DFT results

According to r²SCAN, LaPtBN (space group P4/nmm) has a D<sub>calc</sub> of 10.29 g/cm^3, an average nearest-neighbor distance ⟨d<sub>NN</sub>⟩ of 1.926 Å, a lattice constant a of 3.838 Å, a c of 7.864 Å and an average nearest-neighbor distance at the 4-coordinate Pt site of 2.306 Å. When it is measured, a = 3.824 Å.